Relaxed structures from a DFT study of interstitial As in Cu2O (Pn-3m)

They can include metastable forms and reference structures, such as a clean host or a free molecule. Learned potentials proposed many of the starting structures, and made any amorphous part.

A periodic cell (AsCu36O18, charge -1), relaxed in r2SCAN with forces of up to 0.14 eV/Å left:
55
Lattice="0 -4.2466 -8.4931 -8.4931 0 4.2466 -4.2466 8.4931 0" pbc="T T T"
O -3.418 1.238 -7.378
O -3.178 -2.912 -7.086
Cu -4.281 3.069 -7.041
Cu -2.393 0.111 -6.391
Cu -6.456 -0.165 -6.219
Cu -6.337 4.346 -6.178
Cu -4.469 -2.1 -6.073
O -9.417 2.939 -5.452
O -1.33 -0.992 -5.382
O -5.26 3.1 -5.3
O -5.638 -1.216 -4.969
As -7.509 -3.9 -4.334
Cu -2.301 -2.145 -4.302
Cu -6.338 2.039 -4.262
Cu -8.423 4.032 -4.305
Cu -4.156 4.193 -4.284
Cu -8.493 -0.039 -4.218
Cu -4.429 -0.037 -4.186
Cu -10.585 2.037 -4.231
Cu -6.336 -2.014 -3.424
O -3.31 1.207 -3.377
O -7.496 5.199 -3.189
O -7.375 0.977 -3.14
Cu -2.267 -0.046 -2.525
Cu -10.444 3.997 -2.528
Cu -4.218 6.284 -2.386
Cu -4.275 2.206 -2.165
Cu -4.066 -2.014 -2.097
Cu -8.442 2.08 -2.115
Cu -6.382 4.17 -2.124
Cu -6.163 0.136 -1.993
O -10.964 5.759 -1.753
Cu -8.416 -2.037 -1.717
O -5.551 7.215 -1.581
O -9.442 3.219 -1.077
O -5.316 3.159 -0.986
O -4.952 -0.83 -0.933
Cu -6.309 6.179 -0.278
Cu -1.292 0.175 -0.172
Cu -8.671 0.053 -0.099
Cu -6.406 2.055 0.029
Cu -10.547 2.182 -0.049
Cu -8.322 4.199 -0.021
Cu -4.286 4.288 0.052
Cu -10.312 6.484 0.052
Cu -3.99 0.231 0.194
Cu -2.249 2.388 0.18
O -11.485 5.297 0.937
O -7.466 0.914 1.012
O -7.162 5.189 1.005
Cu -6.385 -0.277 2.013
Cu -8.302 6.205 2.009
Cu -8.641 1.931 2.111
Cu -10.562 4.241 2.105
O -9.581 3.156 3.2

A periodic cell (AsCu36O18, charge -1, atomic moments summing to 1.8 μB), relaxed in r2SCAN:
55
Lattice="0 -4.2466 -8.4931 -8.4931 0 4.2466 -4.2466 8.4931 0" pbc="T T T"
O -3.376 1.265 -7.397
O -3.187 -2.903 -7.086
Cu -4.288 3.062 -7.039
Cu -2.362 0.134 -6.4
Cu -6.443 -0.154 -6.214
Cu -6.343 4.364 -6.167
Cu -4.476 -2.099 -6.072
O -1.33 -0.986 -5.385
O -9.395 2.957 -5.441
O -5.26 3.113 -5.301
O -5.638 -1.215 -4.97
As -7.541 -3.967 -4.386
Cu -2.302 -2.138 -4.3
Cu -6.329 2.045 -4.259
Cu -10.595 2.11 -4.251
Cu -8.448 4.056 -4.281
Cu -4.153 4.195 -4.271
Cu -8.455 -0.055 -4.208
Cu -4.436 -0.041 -4.183
Cu -6.369 -2.044 -3.443
O -3.321 1.219 -3.394
O -7.495 5.205 -3.184
O -7.365 0.987 -3.132
Cu -2.299 -0.04 -2.534
Cu -10.447 3.992 -2.537
Cu -4.216 6.293 -2.389
Cu -4.277 2.213 -2.173
Cu -4.106 -2.028 -2.094
Cu -8.425 2.099 -2.114
Cu -6.366 4.181 -2.128
Cu -6.171 0.118 -1.982
Cu -8.395 -2.018 -1.693
O -10.979 5.721 -1.738
O -5.601 7.192 -1.619
O -9.443 3.226 -1.08
O -5.293 3.177 -0.985
O -4.962 -0.84 -0.913
Cu -6.327 6.155 -0.301
Cu -8.666 0.061 -0.11
Cu -1.358 0.103 -0.149
Cu -10.561 2.197 -0.063
Cu -6.408 2.084 0.012
Cu -8.329 4.212 -0.022
Cu -4.248 4.315 0.026
Cu -10.317 6.455 0.06
Cu -4.008 0.229 0.209
Cu -2.218 2.362 0.192
O -7.469 0.944 0.985
O -7.159 5.187 1.01
O -11.475 5.267 0.977
Cu -6.383 -0.286 1.982
Cu -8.283 6.203 2.035
Cu -8.615 1.933 2.118
Cu -10.539 4.209 2.132
O -9.545 3.132 3.228

A periodic cell (AsCu36O18, charge +1), relaxed in r2SCAN with forces of up to 0.17 eV/Å left:
55
Lattice="0 -4.2466 -8.4931 -8.4931 0 4.2466 -4.2466 8.4931 0" pbc="T T T"
O -3.455 1.073 -7.538
Cu -4.33 -1.944 -6.436
Cu -4.475 2.135 -6.442
Cu -2.368 0.21 -6.345
Cu -6.529 4.322 -6.324
O -5.48 -0.939 -5.405
O -5.506 3.177 -5.342
O -9.551 3.08 -5.158
O -1.27 -0.578 -5.119
Cu -4.256 4.166 -4.423
Cu -2.153 -1.942 -4.276
Cu -4.371 0.043 -4.303
Cu -6.499 2.078 -4.27
Cu -5.858 -2.221 -4.154
Cu -8.569 -0.03 -4.194
Cu -10.738 2.063 -4.229
Cu -8.394 4.157 -4.21
Cu -2.045 2.035 -4.044
O -7.343 5.352 -3.288
O -7.436 0.962 -3.16
O -3.277 0.998 -3.171
As -7.78 -3.279 -2.949
O -10.129 5.078 -2.755
Cu -4.201 6.186 -2.431
Cu -6.382 4.213 -2.252
Cu -2.162 -0.1 -2.213
Cu -4.119 -2.093 -2.133
Cu -6.34 -0.039 -2.081
Cu -4.336 2.052 -2.149
Cu -8.364 2.02 -1.992
Cu -8.534 -1.52 -1.902
Cu -10.932 3.532 -1.834
O -5.295 7.199 -1.387
O -5.429 3.111 -1.165
O -5.162 -0.997 -1.055
O -9.392 2.994 -0.856
Cu -6.399 6.352 -0.214
Cu -4.434 4.215 -0.113
Cu -4.191 0.112 0.017
Cu -2.135 2.187 0.003
Cu -10.511 6.454 -0.033
Cu -8.433 0.184 0.148
Cu -6.355 2.124 0.064
Cu -8.458 4.256 0.06
O -11.562 5.191 0.79
O -7.482 5.5 0.972
O -3.214 1.215 1.101
O -7.28 1.09 1.255
Cu -10.58 4.219 1.992
Cu -6.513 4.382 2.044
Cu -8.549 6.409 2.128
Cu -8.485 2.107 2.206
Cu -6.281 -0.038 2.276
O -9.593 3.217 3.162
Cu -8.475 -0.068 3.757

A periodic cell (AsCu36O18, charge +1, atomic moments summing to 1.7 μB), relaxed in r2SCAN:
55
Lattice="0 -4.2466 -8.4931 -8.4931 0 4.2466 -4.2466 8.4931 0" pbc="T T T"
Cu -0.246 -3.974 -8.241
O -3.161 1.218 -7.624
Cu -4.21 2.243 -6.475
Cu -6.358 4.286 -6.356
Cu -4.3 -2.186 -6.272
Cu -2.308 0.235 -6.335
O -9.098 2.787 -5.681
O -5.255 3.233 -5.308
O -5.372 -1.167 -5.135
O -1.447 -0.661 -4.981
Cu -10.347 1.89 -4.547
Cu -8.207 3.969 -4.461
Cu -8.482 -0.005 -4.26
Cu -6.3 2.124 -4.256
Cu -2.196 2.168 -4.267
As -10.594 4.288 -4.259
Cu -4.311 -0.01 -4.18
Cu -4.219 4.265 -4.162
Cu -2.314 -2.021 -4.093
Cu -6.637 -1.85 -3.921
O -7.455 1.124 -3.208
O -3.189 1.06 -3.181
O -7.496 5.17 -3.208
O -7.859 -2.784 -2.775
Cu -8.601 2.18 -2.211
Cu -6.339 4.206 -2.158
Cu -2.123 0.036 -2.083
Cu -6.398 0.067 -2.118
Cu -4.235 2.113 -2.124
Cu -8.528 6.298 -2.149
Cu -4.177 6.455 -2.081
Cu -10.935 4.504 -1.866
Cu -8.908 -1.727 -1.777
O -9.738 3.231 -1.178
O -5.326 -1.069 -1.123
O -5.287 3.162 -1.063
O -5.202 7.589 -1.026
Cu -8.468 4.106 -0.185
Cu -6.187 6.298 -0.179
Cu -4.238 -0.007 -0.064
Cu -4.202 4.277 -0.074
Cu -6.292 2.06 0.02
Cu -2.172 2.123 0.007
Cu -10.581 6.363 0.003
Cu -8.54 0.137 0.158
O -7.072 4.935 0.684
O -3.237 1.058 1.081
O -11.621 5.333 1.132
O -7.242 0.97 1.151
Cu -8.091 5.993 1.755
Cu -6.029 -0.275 1.87
Cu -6.219 4.041 2.049
Cu -10.544 4.178 2.102
Cu -8.366 2.037 2.184
O -9.505 3.1 3.188

A periodic cell (AsCu36O18, charge -2, atomic moments summing to 0.9 μB), relaxed in r2SCAN:
55
Lattice="0 -4.2466 -8.4931 -8.4931 0 4.2466 -4.2466 8.4931 0" pbc="T T T"
O -3.405 1.241 -7.389
O -3.175 -2.892 -7.062
Cu -4.296 3.071 -7.04
Cu -2.4 0.118 -6.387
Cu -6.455 -0.185 -6.216
Cu -6.317 4.36 -6.173
Cu -4.483 -2.115 -6.049
O -9.365 2.923 -5.454
O -1.344 -0.982 -5.373
O -5.25 3.102 -5.285
O -5.654 -1.229 -4.956
As -7.527 -3.97 -4.378
Cu -2.308 -2.142 -4.293
Cu -6.333 2.031 -4.259
Cu -8.423 4.031 -4.296
Cu -4.139 4.204 -4.277
Cu -8.478 -0.048 -4.207
Cu -4.442 -0.05 -4.186
Cu -10.564 2.045 -4.239
Cu -6.403 -2.037 -3.426
O -3.323 1.219 -3.408
O -7.51 5.205 -3.183
O -7.37 0.979 -3.129
Cu -2.296 -0.032 -2.539
Cu -10.464 3.995 -2.539
Cu -4.212 6.301 -2.389
Cu -4.272 2.219 -2.188
Cu -4.11 -2.018 -2.095
Cu -8.441 2.097 -2.126
Cu -6.379 4.181 -2.135
Cu -6.167 0.12 -1.981
Cu -8.415 -2.019 -1.691
O -10.979 5.762 -1.713
O -5.605 7.194 -1.632
O -9.444 3.235 -1.084
O -5.303 3.171 -1.002
O -4.934 -0.81 -0.913
Cu -6.314 6.171 -0.297
Cu -1.328 0.162 -0.179
Cu -8.681 0.079 -0.109
Cu -10.553 2.201 -0.063
Cu -6.402 2.067 -0.001
Cu -8.315 4.206 -0.031
Cu -4.261 4.29 0.035
Cu -10.302 6.495 0.071
Cu -3.978 0.243 0.22
Cu -2.24 2.395 0.197
O -7.461 0.936 0.981
O -7.132 5.166 0.996
O -11.469 5.289 0.968
Cu -6.377 -0.29 2.003
Cu -8.257 6.19 2.008
Cu -8.628 1.905 2.132
Cu -10.55 4.232 2.131
O -9.563 3.145 3.214

A periodic cell (AsCu36O18, atomic moments summing to 0.9 μB), relaxed in r2SCAN:
55
Lattice="0 -4.2466 -8.4931 -8.4931 0 4.2466 -4.2466 8.4931 0" pbc="T T T"
O -3.373 1.261 -7.403
O -3.193 -2.928 -7.113
Cu -4.261 3.049 -7.04
Cu -2.359 0.133 -6.4
Cu -6.443 -0.153 -6.215
Cu -6.364 4.34 -6.183
Cu -4.462 -2.101 -6.089
O -9.413 2.964 -5.455
O -1.329 -0.984 -5.379
O -5.266 3.102 -5.328
O -5.627 -1.22 -4.977
As -7.481 -3.924 -4.35
Cu -2.3 -2.142 -4.3
Cu -6.334 2.045 -4.271
Cu -8.43 4.048 -4.291
Cu -4.17 4.184 -4.294
Cu -8.474 -0.041 -4.211
Cu -4.431 -0.041 -4.179
Cu -10.587 2.106 -4.245
Cu -6.332 -2.022 -3.44
O -3.319 1.208 -3.374
O -7.484 5.198 -3.181
O -7.368 0.99 -3.141
Cu -2.286 -0.044 -2.511
Cu -10.415 3.994 -2.519
Cu -4.234 6.285 -2.384
Cu -4.283 2.205 -2.161
Cu -4.073 -2.023 -2.094
Cu -8.417 2.085 -2.092
Cu -6.362 4.175 -2.113
Cu -6.174 0.134 -1.992
O -11 5.717 -1.791
Cu -8.425 -2.025 -1.729
O -5.553 7.231 -1.566
O -9.436 3.212 -1.062
O -5.305 3.159 -0.967
O -4.992 -0.863 -0.934
Cu -6.317 6.178 -0.279
Cu -8.665 0.048 -0.09
Cu -1.285 0.155 -0.14
Cu -10.561 2.183 -0.05
Cu -8.324 4.205 -0.008
Cu -4.264 4.316 0.027
Cu -10.368 6.455 0.025
Cu -6.41 2.072 0.054
Cu -4.021 0.204 0.184
Cu -2.236 2.373 0.184
O -11.508 5.276 0.946
O -7.479 0.926 1.03
O -7.16 5.194 1.012
Cu -6.385 -0.285 1.988
Cu -8.298 6.205 2.021
Cu -8.624 1.959 2.126
Cu -10.562 4.223 2.105
O -9.571 3.158 3.221

A periodic cell (AsCu36O18, charge +3), relaxed in r2SCAN:
55
Lattice="0 -4.2466 -8.4931 -8.4931 0 4.2466 -4.2466 8.4931 0" pbc="T T T"
O -3.183 1.016 -7.465
Cu -4.266 -2.109 -6.357
Cu -2.13 -0.045 -6.39
Cu -4.248 2.06 -6.388
Cu -6.342 4.275 -6.396
O -0.996 -1.089 -5.382
O -5.347 3.111 -5.361
O -5.421 -1.144 -5.296
O -9.554 3.219 -5.267
Cu -8.707 0.248 -4.545
Cu -2.109 -2.082 -4.299
Cu -4.318 -0.077 -4.265
Cu -6.37 2.004 -4.309
Cu -4.396 4.272 -4.313
As -8.5 -2.129 -4.247
Cu -2.112 1.911 -4.202
Cu -10.609 2.123 -4.231
Cu -8.459 4.279 -4.231
Cu -6.094 -2.304 -4.012
Cu -12.491 3.997 -3.949
O -7.448 0.881 -3.327
O -3.29 0.98 -3.152
O -7.381 5.346 -3.2
O -11.336 5.058 -2.837
Cu -6.321 -0.064 -2.191
Cu -4.363 6.585 -2.151
Cu -8.373 1.881 -2.1
Cu -4.333 2.107 -2.13
Cu -6.383 4.254 -2.115
Cu -8.402 6.395 -2.095
Cu -2.142 0.046 -2.038
Cu -8.256 -2.279 -1.856
Cu -10.3 3.945 -1.864
O -5.198 -0.995 -1.053
O -5.377 3.155 -1.043
O -5.259 7.595 -0.907
O -9.284 2.853 -0.827
Cu -2.399 2.321 -0.234
Cu -8.506 0 0.01
Cu -4.178 0.089 0.04
Cu -8.359 4.194 0.042
Cu -4.295 4.22 -0.007
Cu -10.635 6.559 -0.023
Cu -6.402 2.092 0.062
Cu -6.361 6.482 0.057
O -11.967 5.605 0.815
O -7.495 1.078 1.144
O -3.1 1.187 1.064
O -7.42 5.381 1.079
Cu -10.953 4.508 1.849
Cu -8.718 2.283 1.852
Cu -6.422 4.239 2.136
Cu -8.505 6.428 2.129
Cu -6.362 0.035 2.153
O -9.879 3.445 2.837

A periodic cell (AsCu36O18, charge +2, atomic moments summing to 0.9 μB), relaxed in r2SCAN:
55
Lattice="0 -4.2466 -8.4931 -8.4931 0 4.2466 -4.2466 8.4931 0" pbc="T T T"
O -3.176 1.016 -7.47
Cu -4.261 -2.111 -6.357
Cu -2.106 -0.041 -6.406
Cu -4.243 2.046 -6.38
Cu -6.352 4.266 -6.388
O -0.973 -1.087 -5.396
O -5.352 3.092 -5.357
O -5.412 -1.152 -5.3
O -9.556 3.228 -5.266
Cu -8.736 0.234 -4.551
Cu -2.087 -2.088 -4.317
Cu -4.316 -0.086 -4.274
Cu -6.397 1.993 -4.321
Cu -4.411 4.27 -4.318
As -8.507 -2.137 -4.244
Cu -2.131 1.906 -4.202
Cu -10.607 2.128 -4.233
Cu -8.449 4.278 -4.226
Cu -6.105 -2.332 -4.012
Cu -12.469 3.997 -3.934
O -7.471 0.876 -3.333
O -7.358 5.349 -3.206
O -3.304 0.971 -3.149
O -11.315 5.014 -2.789
Cu -6.327 -0.074 -2.213
Cu -4.38 6.582 -2.153
Cu -8.36 1.891 -2.091
Cu -4.347 2.097 -2.124
Cu -6.379 4.252 -2.111
Cu -8.391 6.396 -2.108
Cu -2.149 0.051 -2.024
Cu -8.223 -2.284 -1.854
Cu -10.264 3.941 -1.805
O -5.187 -0.986 -1.07
O -5.388 3.149 -1.034
O -5.246 7.606 -0.902
O -9.258 2.83 -0.783
Cu -2.406 2.336 -0.242
Cu -8.505 0.004 0.009
Cu -4.175 0.088 0.037
Cu -8.341 4.205 0.047
Cu -4.299 4.221 -0.007
Cu -10.614 6.571 -0.029
Cu -6.41 2.094 0.084
Cu -6.335 6.489 0.066
O -11.993 5.64 0.775
O -3.108 1.18 1.067
O -7.407 5.395 1.082
O -7.522 1.085 1.159
Cu -10.987 4.532 1.8
Cu -8.763 2.286 1.859
Cu -6.398 4.242 2.126
Cu -8.5 6.444 2.124
Cu -6.388 0.042 2.172
O -9.911 3.488 2.794

A periodic cell (AsCu36O18, charge -3), relaxed in r2SCAN with forces of up to 0.14 eV/Å left:
55
Lattice="0 -4.2466 -8.4931 -8.4931 0 4.2466 -4.2466 8.4931 0" pbc="T T T"
Cu -4.35 4.253 -8.396
O -2.968 0.861 -7.737
O -2.971 -3.209 -7.133
Cu -4.11 1.76 -6.623
Cu -6.175 3.824 -6.464
Cu -2.195 -0.088 -6.342
Cu -4.234 -2.214 -6.132
O -5.17 2.577 -5.421
O -9.37 3.208 -5.428
O -5.549 -1.171 -5.271
O -1.319 -0.946 -4.977
Cu -7.724 4.009 -4.579
Cu -10.442 2.069 -4.457
Cu -6.447 1.755 -4.348
Cu -4.211 3.903 -4.325
Cu -8.617 -0.048 -4.177
Cu -6.739 -2.116 -4.139
Cu -2.309 2.08 -4.113
O -5.978 4.771 -4.111
Cu -4.438 -0.195 -4.026
Cu -2.682 -1.989 -3.923
O -7.715 1.16 -3.105
O -3.328 1.007 -3.012
As -8.923 5.299 -2.978
O -7.809 -3.124 -2.938
Cu -8.558 2.836 -2.501
Cu -6.683 4.634 -2.19
Cu -4.06 6.338 -2.234
Cu -2.025 0.046 -2.056
Cu -4.391 2.233 -2.137
Cu -6.56 0.277 -1.982
Cu -10.985 4.143 -1.937
Cu -8.761 -1.985 -1.845
Cu -3.842 -1.517 -1.697
O -5.545 3.339 -1.203
O -5.126 7.375 -1.124
O -9.764 3.107 -0.927
O -5.409 -0.586 -0.85
Cu -8.607 4.773 -0.626
Cu -4.273 4.245 -0.235
Cu -6.263 6.286 -0.064
Cu -6.388 2.242 0.027
Cu -10.585 6.545 0.009
Cu -2.114 2.113 0.132
Cu -8.58 0.076 0.173
Cu -4.205 0.287 0.217
O -11.629 5.256 0.834
O -7.447 5.19 0.92
O -7.388 1.125 1.125
Cu -10.697 4.196 2.018
Cu -8.421 6.3 2.005
Cu -6.277 -0.002 2.088
Cu -6.533 4.082 2.052
Cu -8.522 2.065 2.242
O -9.675 3.164 3.177

A periodic cell (AsCu36O18, atomic moments summing to 0.9 μB), relaxed in r2SCAN with forces of up to 0.14 eV/Å left:
55
Lattice="0 -4.2466 -8.4931 -8.4931 0 4.2466 -4.2466 8.4931 0" pbc="T T T"
O -3.272 1.303 -7.488
Cu -4.312 -1.972 -6.362
Cu -4.378 2.223 -6.302
Cu -2.431 0.257 -6.231
Cu -6.506 4.349 -6.126
O -9.349 2.947 -5.531
O -5.406 -0.889 -5.301
O -5.494 3.114 -5.096
O -1.46 -0.729 -5.04
Cu -8.518 0.047 -4.542
Cu -10.546 1.975 -4.482
Cu -12.006 4.155 -4.356
Cu -5.989 -2.314 -4.296
Cu -8.438 4.056 -4.329
Cu -2.314 -2.071 -4.159
Cu -2.153 2.077 -4.158
Cu -4.279 4.252 -4.193
Cu -4.329 0.045 -4.123
Cu -6.464 1.957 -4.094
O -10.335 4.508 -3.558
O -7.489 5.189 -3.173
O -7.478 0.776 -3.129
O -3.19 1.019 -3.042
As -8.565 -3.123 -2.44
Cu -8.56 -0.88 -2.259
Cu -6.14 -0.071 -2.057
Cu -8.504 1.952 -2.133
Cu -6.342 4.208 -2.137
Cu -8.467 6.31 -2.055
Cu -4.136 6.529 -2.105
Cu -1.993 0.096 -1.99
Cu -4.245 2.106 -2.024
Cu -10.996 4.095 -1.77
O -9.565 3.015 -1.08
O -5.28 3.219 -1.01
O -5.225 -1.188 -0.878
O -5.041 7.666 -0.944
Cu -7.028 -2.119 -0.757
Cu -8.396 4.11 -0.202
Cu -6.158 6.48 -0.105
Cu -6.317 2.115 0.042
Cu -2.192 2.241 0.02
Cu -4.241 4.327 0.03
Cu -4.22 -0.011 0.116
Cu -8.624 0.073 0.198
O -7.279 5.257 0.691
O -11.684 5.466 0.984
O -7.328 1.016 1.119
O -3.222 1.165 1.141
Cu -8.291 6.233 1.861
Cu -6.197 -0.137 2.015
Cu -10.69 4.309 1.994
Cu -6.42 4.264 1.976
Cu -8.488 2.117 2.058
O -9.664 3.169 3.015

A periodic cell (AsCu36O18, charge +3), relaxed in HSE06 with forces of up to 0.20 eV/Å left:
55
Lattice="0 -4.2466 -8.4931 -8.4931 0 4.2466 -4.2466 8.4931 0" pbc="T T T"
Cu -4.098 3.957 -8.284
O -3.168 1.023 -7.465
Cu -4.247 -2.12 -6.368
Cu -2.121 -0.03 -6.385
Cu -4.226 2.062 -6.385
Cu -6.362 4.253 -6.39
Cu -6.38 -0.008 -6.35
O -5.311 3.137 -5.37
O -5.35 -1.114 -5.297
O -1.034 -1.075 -5.335
O -9.573 3.212 -5.273
Cu -8.637 0.281 -4.452
Cu -2.116 -2.103 -4.255
Cu -4.273 -0.039 -4.253
Cu -6.361 2.082 -4.286
Cu -4.33 4.25 -4.299
As -8.5 -2.127 -4.238
Cu -2.123 2.027 -4.202
Cu -10.618 2.119 -4.246
Cu -8.466 4.242 -4.223
Cu -6.078 -2.271 -4.069
O -7.432 0.993 -3.26
O -3.239 1.024 -3.163
O -7.416 5.324 -3.184
O -11.509 5.161 -2.994
Cu -6.346 -0.006 -2.151
Cu -2.151 0.004 -2.086
Cu -8.409 2.021 -2.092
Cu -4.297 2.116 -2.143
Cu -6.375 4.245 -2.126
Cu -8.451 6.372 -2.102
Cu -4.337 6.468 -2.147
Cu -10.434 4.094 -1.933
Cu -8.33 -2.258 -1.82
O -5.257 -1.029 -1.074
O -5.331 3.17 -1.066
O -5.311 7.498 -0.979
O -9.397 3.012 -0.9
Cu -2.427 2.276 -0.175
Cu -8.489 0 0.004
Cu -4.224 0.037 0.015
Cu -6.374 2.104 0.014
Cu -4.281 4.25 -0.026
Cu -6.385 6.404 0.04
Cu -10.62 6.458 -0.038
Cu -8.419 4.235 0.055
O -11.845 5.475 0.904
O -7.454 1.075 1.099
O -3.147 1.117 1.055
O -7.434 5.348 1.121
Cu -8.651 2.256 1.833
Cu -10.801 4.396 1.934
Cu -6.373 0.026 2.148
Cu -8.513 6.422 2.14
O -9.727 3.331 2.999

A periodic cell (AsCu36O18, charge +2, net moment 1 μB), relaxed in HSE06 with forces of up to 0.14 eV/Å left:
55
Lattice="0 -4.2466 -8.4931 -8.4931 0 4.2466 -4.2466 8.4931 0" pbc="T T T"
O -3.165 1.01 -7.464
Cu -4.25 -2.119 -6.367
Cu -2.1 -0.049 -6.401
Cu -4.231 2.037 -6.375
Cu -6.378 4.24 -6.383
Cu -6.374 0.005 -6.35
O -0.998 -1.086 -5.356
O -5.326 3.112 -5.366
O -5.33 -1.097 -5.303
O -9.585 3.225 -5.269
Cu -8.694 0.27 -4.463
Cu -2.093 -2.106 -4.277
Cu -6.397 2.075 -4.29
Cu -4.35 4.24 -4.305
As -8.505 -2.133 -4.239
Cu -4.269 -0.04 -4.246
Cu -2.138 2.002 -4.188
Cu -10.622 2.118 -4.244
Cu -8.459 4.246 -4.228
Cu -6.079 -2.281 -4.073
Cu -12.54 3.967 -4.021
O -7.474 0.984 -3.275
O -7.393 5.327 -3.197
O -3.246 1.004 -3.135
O -11.462 5.099 -2.928
Cu -6.355 -0.007 -2.185
Cu -4.331 6.482 -2.16
Cu -2.137 0.006 -2.05
Cu -8.412 2.008 -2.081
Cu -4.317 2.103 -2.134
Cu -6.373 4.245 -2.129
Cu -8.425 6.385 -2.116
Cu -10.409 4.036 -1.881
Cu -8.28 -2.263 -1.84
O -5.244 -1.01 -1.104
O -5.352 3.165 -1.059
O -5.27 7.501 -0.963
O -9.364 2.975 -0.844
Cu -2.429 2.287 -0.171
Cu -10.6 6.484 -0.054
Cu -8.488 0 0.002
Cu -4.23 0.038 0.012
Cu -6.398 2.107 0.029
Cu -4.291 4.246 -0.024
Cu -6.353 6.412 0.048
Cu -8.395 4.248 0.064
O -11.871 5.513 0.847
O -7.487 1.087 1.113
O -3.171 1.103 1.065
O -7.423 5.377 1.124
Cu -8.686 2.273 1.848
Cu -10.824 4.449 1.881
Cu -8.517 6.449 2.135
Cu -6.395 0.043 2.162
O -9.771 3.389 2.932

A periodic cell (AsCu36O18, charge +1), relaxed in HSE06 with forces of up to 0.16 eV/Å left:
55
Lattice="0 -4.2466 -8.4931 -8.4931 0 4.2466 -4.2466 8.4931 0" pbc="T T T"
O -3.38 1.121 -7.524
Cu -4.441 2.161 -6.464
Cu -4.256 -1.961 -6.448
Cu -6.475 4.315 -6.383
Cu -2.326 0.23 -6.325
O -5.361 -0.907 -5.43
O -5.479 3.175 -5.366
O -9.521 3.086 -5.215
O -1.321 -0.595 -5.045
Cu -4.283 4.17 -4.414
Cu -4.333 0.104 -4.286
Cu -10.7 2.1 -4.255
Cu -6.442 2.08 -4.254
Cu -8.392 4.154 -4.252
Cu -5.791 -2.167 -4.185
Cu -2.214 -1.972 -4.238
Cu -8.492 -0.037 -4.21
Cu -2.079 2.035 -4.071
O -7.398 5.315 -3.253
O -7.393 0.962 -3.158
As -7.821 -3.181 -3.06
O -3.295 1.064 -3.118
O -10.293 5.132 -2.818
Cu -4.222 6.165 -2.408
Cu -2.211 -0.083 -2.189
Cu -6.413 4.215 -2.198
Cu -6.324 -0.037 -2.062
Cu -4.344 2.125 -2.1
Cu -8.364 6.407 -2.098
Cu -8.401 1.999 -2.046
Cu -10.942 3.596 -1.852
Cu -8.655 -1.572 -1.838
O -5.37 7.16 -1.411
O -5.423 3.166 -1.091
O -5.197 -1.031 -1.025
O -9.426 2.963 -0.9
Cu -0.049 -0.17 -0.482
Cu -6.415 6.325 -0.178
Cu -4.361 4.254 -0.091
Cu -10.545 6.367 -0.067
Cu -4.206 0.085 0.024
Cu -2.12 2.212 -0.018
Cu -8.469 4.215 0.008
Cu -6.36 2.121 0.076
Cu -8.482 0.173 0.2
O -11.593 5.157 0.818
O -7.49 5.418 0.971
O -3.179 1.196 1.054
O -7.288 1.077 1.25
Cu -10.587 4.212 2.025
Cu -6.464 4.353 2.033
Cu -8.526 6.37 2.112
Cu -6.268 -0.043 2.243
Cu -8.416 2.135 2.231
O -9.547 3.232 3.166

A periodic cell (AsCu36O18, net moment 1 μB), relaxed in HSE06 with forces of up to 0.20 eV/Å left:
55
Lattice="0 -4.2466 -8.4931 -8.4931 0 4.2466 -4.2466 8.4931 0" pbc="T T T"
O -3.306 1.212 -7.464
O -3.157 -2.966 -7.187
Cu -4.265 2.942 -6.969
Cu -2.321 0.129 -6.383
Cu -6.387 -0.145 -6.246
Cu -6.375 4.345 -6.187
Cu -4.391 -2.11 -6.139
O -9.429 3.003 -5.452
O -1.328 -0.974 -5.313
O -5.286 3.16 -5.292
O -5.535 -1.205 -5.033
As -7.461 -3.958 -4.287
Cu -2.281 -2.153 -4.253
Cu -10.61 2.127 -4.303
Cu -6.329 2.072 -4.252
Cu -8.46 4.087 -4.294
Cu -4.182 4.232 -4.271
Cu -8.467 -0.045 -4.211
Cu -4.403 0.019 -4.24
Cu -6.293 -2.028 -3.542
O -3.313 1.221 -3.363
O -7.345 0.972 -3.164
O -7.505 5.196 -3.172
Cu -2.315 -0.017 -2.459
Cu -10.428 3.951 -2.447
Cu -4.271 6.301 -2.343
Cu -4.273 2.207 -2.151
Cu -8.388 2.039 -2.104
Cu -6.376 4.164 -2.132
Cu -8.362 6.414 -2.054
Cu -6.198 0.101 -1.993
O -11.056 5.735 -1.934
Cu -8.45 -1.984 -1.758
O -5.626 7.217 -1.534
O -9.401 3.145 -1.058
O -5.317 3.161 -0.988
O -5.027 -0.887 -0.941
Cu -6.366 6.188 -0.222
Cu -1.257 0.114 -0.116
Cu -10.601 2.192 -0.079
Cu -8.638 0.031 -0.039
Cu -6.382 2.06 0.048
Cu -8.346 4.177 0.011
Cu -4.279 4.301 0.01
Cu -10.421 6.459 -0.002
Cu -4.063 0.184 0.163
Cu -2.189 2.351 0.155
O -7.469 0.958 1.049
O -7.212 5.183 1.04
O -11.534 5.317 0.973
Cu -6.37 -0.216 2.007
Cu -8.321 6.227 2.037
Cu -10.556 4.253 2.095
Cu -8.561 2.009 2.158
O -9.562 3.185 3.207
